alpha-nickel molybdate (C2/m, #12) was studied in r2SCAN+U (remark: without LO-TO splitting), where its ω_max(Γ) equals 987 1/cm. Measurements on NiMoO4 (C2/m) find a highest zone-centre phonon of 961.7 cm⁻¹ (single crystal, 295 K, Raman spectroscopy).

Within r2SCAN + spin-orbit coupling, conduction electrons in Li₂In₂GeS₆ (Cc, #9) is found to have a Seebeck coefficient at 600 K and a carrier concentration of 1e+18 cm⁻³ of -484 μV K⁻¹, a Seebeck coefficient at 600 K and a carrier concentration of 1e+19 cm⁻³ of -289 μV K⁻¹ and a Seebeck coefficient at 600 K and a carrier concentration of 1e+20 cm⁻³ of -120 μV K⁻¹.

Within r2SCAN, Lu3ScO6 (R-3) is found to have a one-dimensional r.m.s. amplitude of vibration of lutetium atoms at 298 K of 0.060 angstrom, a one-dimensional r.m.s. amplitude of vibration of scandium atoms at 298 K of 0.063 angstrom and a one-dimensional r.m.s. amplitude of vibration of oxygen atoms at 298 K of 0.073 angstrom.

FeGeF6 (P-1) (at 300 K) was studied in r2SCAN+U, where its median mean free path Λ of thermal energy carriers equals 14 nm, its median group velocity of heat-carrying phonons equals 2.7 km/s and its median heat-carrier lifetime equals 5.0 ps.